First-principles data

According to PBEsol, orthorhombic HfFeSi (Pnma, No. 62) has a mean atomic volume of 14 Å³/atom. At the r2SCAN level, TaMo2Pt (P42/mmc) shows a mean atomic volume of 16 Å³/atom. According to optB88-vdW, half-Heusler TiNiSb has a mean atomic volume of 18 Å³/atom. Measurements on it find a volume of 16.92 Å³/atom (diffraction). At the PBEsol level, cubic Li3Bi shows a mean atomic volume of 19 Å³/atom.